First-principles data

r²SCAN predicts that Y2BiO(001) surface in P4/nmm, no. 129 has a work function of 2.46 eV.
HSEsol gives AuSi2P3 in Cc a theoretical least direct gap of 0.69 eV, a theoretical band gap with spin-orbit coupling of 0.65 eV, a density of 5.13 g/cm³ and an energy above competing phases of 20 meV/atom.
HSE predicts that V2O5 (vanadium pentoxide) in P4/nmm, no. 129 has a theoretical least direct gap of 2.58 eV, a density of 3.08 g/cm³ and an energy above competing phases of 33 meV/atom. Measurements on V2O5 (Pmmn) find a smallest direct gap of 2.3 eV (powder, diffuse reflectance). Measurements on V2O5 (shcherbinaite, Pmmn) find a density of 3.36 g/cm³ (synthetic).
r2SCAN+rVV10 predicts that Ag2Ga2Te3Se in C2, no. 5 has a lattice thermal conductivity along a at 300 K by the Boltzmann equation in r2SCAN of 1.04 W/(m K), a lattice thermal conductivity along b at 300 K by the Boltzmann equation in r2SCAN of 1.09 W/(m K), a lattice thermal conductivity along c at 300 K by the Boltzmann equation in r2SCAN of 1.09 W/(m K), a free path beyond which half of the heat is carried at 300 K by the Boltzmann equation in r2SCAN of 21.5 nm, a mean lattice thermal conductivity with one isotope of each element at 300 K by the Boltzmann equation in r2SCAN of 1.06 W/(m K) and a share of the heat-carrying phonons' scattering that is by four-phonon collisions at 300 K by the Boltzmann equation in r2SCAN of 25.2 %.
r2SCAN+rVV10 with independent particles and HSE06's gap, at long wavelengths predicts that NaPrS2 in P4/mmm, no. 123 has a long-wave birefringence by independent particles of 0.220 and a long-wave refractive index by independent particles of 2.36.
GGA-PBEsol predicts that Nb5Ga2Si in I4/mcm, no. 140 has a volume of 16.3 Å³/atom.
r²SCAN gives Ba7Ru2O12 in P2_12_12, no. 18 a largest atomic moment of 1.51 μB, a magnetisation of 0.00 T and a lead of parallel spins over the best other order of -7 meV per magnetic atom.
r²SCAN gives Cs2Sn2O3 in R-3m, no. 166 a volume of 26.2 Å³/atom. Measurements on Cs2Sn2O3 (Pnma) find a volume of 26.63 Å³/atom (diffraction).